Calculated properties

CuAu-I Ga0.5Al0.5As
functional: hybrid DFT (HSE06)
calculated direct gap Eg^dir: 1.91 eV

MgNiO3 [#148]
functional: DFT (r2SCAN)
calculated VBM–CBM gap: 1.63 eV

Ge3SiO8 [P3221]
functional: Boltzmann equation in r2SCAN
off-diagonal fraction κOD/κL at 300 K (BTE, r2SCAN): 10.59 %
lattice thermal conductivity anisotropy ratio κ_max/κ_min at 300 K (BTE, r2SCAN): 2.45
r2SCAN phonon thermal conductivity κph in the direction of poorest heat conduction at 300 K: 3.50 W/(m·K)
mean relative phonon linewidth at 300 K (BTE, r2SCAN): 1.61 %
lattice thermal conductivity (κxx + κyy + κzz)/3 at 300 K (r2SCAN, BTE): 5.18 W/(m·K)

SmBi3O6 [R3]
functional: full matrix elements in PBEsol, on HSE06's bands
mobility of electrons from a full-matrix-element calculation: 16 cm²/(V s)

Cu2Zn3(AsO4)3 [#15]
functional: r2SCAN+U
site magnetic moment (max.): 0.69 μ_B
magnetic polarization J: 0.00 T
min(E_non-FM) − EFM: -1 meV per magnetic atom

boron phosphide (BP) [#194]
functional: an independent-particle absorption spectrum (r2SCAN, shifted to HSE06's gap)
calculated blueshift of the optical absorption onset from the electronic band gap: 0.13 eV
birefringence value (Δn) at λ = 589 nm: 1.963
optical constant n at 589 nm: 3.03
expt.: BP (F-43m): refractive index = 3.26 (at 514.5 nm, 298 K, Brewster angle)

Tl2Mo4O13 [#173], temperature: 300
functional: r2SCAN+U
largest principal value of the r2SCAN+U BTE lattice thermal conductivity tensor at 300 K: 0.77 W/(m·K)
average lattice thermal conductivity of the isotopically pure crystal at 300 K (BTE, r2SCAN+U): 0.64 W/(m·K)
relative weight of four-phonon processes in the scattering of heat-conducting phonons at 300 K (r2SCAN+U Boltzmann transport): 15.0 %
Λ50 (r2SCAN+U phonon BTE, 300 K): 2.0 nm
r2SCAN+U phonon thermal conductivity in the a direction at 300 K from Boltzmann transport theory: 0.77 W/(m·K)
b-axis κL at 300 K from the phonon BTE with r2SCAN+U: 0.77 W/(m·K)

FePdP6 [#12]
functional: r2SCAN with spin-orbit coupling
E_inv (r2SCAN, negative for inverted bands): -0.53 eV

Cs7Cu7O12(O2)2 [#63]
functional: r2SCAN+U
magnetic moment: 0.00 μB per atom

bismuth phosphide (BiP) [#160]
functional: r2SCAN+rVV10
cell volume per atom: 25.5 Å³/atom

Hg2Ni3O8 [#12], temperature: 300
functional: Boltzmann equation in r2SCAN+U
Tr(κph)/3 at 300 K from the phonon Boltzmann equation at the r2SCAN+U level: 6.54 W/(m·K)
lattice thermal conductivity along the least conductive direction at 300 K (BTE, r2SCAN+U): 4.71 W/(m·K)
r2SCAN+U Boltzmann-transport phonon thermal conductivity anisotropy factor (highest/lowest direction) at T = 300 K: 1.89
mean phonon Γ/ω at 300 K (r2SCAN+U BTE): 1.18 %
coherence fraction κC/κL at 300 K (r2SCAN+U, BTE): 3.93 %

LiIn3AlGeSb3 [Cm]
functional: DFT (r2SCAN)
cell volume per atom: 29.2 Å³/atom

Co3RuBe4 [#42], gap: HSE06, wavelength: 248, period: 100, width: 30, height: 150
functional: Meep, on r2SCAN
wire-grid polarizer extinction ratio at 248 nm: 19.7 dB
wire-grid polarizer transmittance at 248 nm: 43 %

Ca2HgAsP [#36], temperature: 300
functional: Boltzmann equation in PET-MAD, on a structure that the potential relaxed and DFT didn't
MLIP-BTE fraction of phonon thermal conductivity arising from intermode tunneling at 300 K: 21.77 %
τ_4ph⁻¹/τ_tot⁻¹ for heat-carrying phonons at T = 300 K (machine-learned potential, Boltzmann equation): 15.8 %
Λ at κ_cum/κL = 0.5 (MLP-based phonon BTE, 300 K): 2.7 nm
a-axis lattice thermal conductivity at 300 K (BTE, machine-learned potential): 0.92 W/(m·K)
κ_lat along the b axis at 300 K from the phonon Boltzmann equation with a machine-learned potential: 0.54 W/(m·K)
lattice thermal conductivity κL in the c direction at 300 K from the phonon BTE with a machine learning interatomic potential: 0.79 W/(m·K)

La2Pd5GaO2 [#139]
functional: Meep, on r2SCAN
wire-grid polarizer extinction ratio at 193 nm: 19.0 dB
wire-grid polarizer transmittance at 193 nm: 27 %

NiAl8Ge [#123]
functional: DFT (r2SCAN)
cell volume per atom: 15.3 Å³/atom

YTaO4 [I41/amd]
functional: DFT (r2SCAN)
cell volume per atom: 14.6 Å³/atom
expt.: YTaO4 (P2/c): volume = 12.21 Å³/atom (diffraction)

Re2IrB6 [Cmcm]
functional: DFT (r2SCAN)
E_form: -0.34 eV/atom

KMgAsO4 [#173]
functional: a learned potential, harmonic, on a structure that the potential relaxed and DFT didn't
lowest zone-center optical phonon frequency (MLIP, imaginary shown as negative): 36 cm^-1
highest zone-centre mode wavenumber from an ML force field neglecting LO/TO splitting: 954 cm^-1
minimum phonon frequency over cell-doubling q-points with a machine-learned interatomic potential (negative values denote imaginary frequencies): 16 cm^-1
frequency of the most unstable phonon mode with a machine-learned interatomic potential (negative, or 0 if all modes are stable): 0 cm^-1
highest phonon wavenumber calculated with a machine-learning force field: 969 cm^-1
mean phonon frequency ⟨ω⟩ (MLIP): 382 cm^-1

Ca3HgTi4O12 [#11]
functional: r2SCANh
E_form: -3.13 eV/atom

LuBeF5 [#62]
functional: PBE0
magnetic moment: 0.00 μB per atom

V2O5 [P21/c]
functional: r2SCAN+U
static dielectric constant κ: 24.2
expt.: V2O5 (Pmmn): static permittivity = 13.84

wolframite-type MgWO4 [P2/c]
functional: r2SCAN+U
mass density: 6.89 g/cc
ΔE vs. competing phases: -100 meV per atom
expt.: density = 6.89 g/cm³

RbBaYWO6 [#131]
functional: AMSET without the carriers' screening of phonons (r2SCAN's bands fitted to HSE06's, with spin-orbit coupling)
electron mobility at 900 K (AMSET): 3 cm²/(V s)
AMSET power factor at 900 K and optimal electron doping: 8.4 μW/(cm K²)
S (AMSET, ne = 10¹⁹ cm⁻³, T = 900 K): -515 μV K⁻¹
maximum n-type thermoelectric figure of merit at 900 K for an assumed κL: 0.54
electron drift mobility along the second-best axis at T = 900 K from AMSET: 3 cm²/(V s)
Fröhlich scattering rate for electrons in the pristine material at 900 K: 721.4 per ps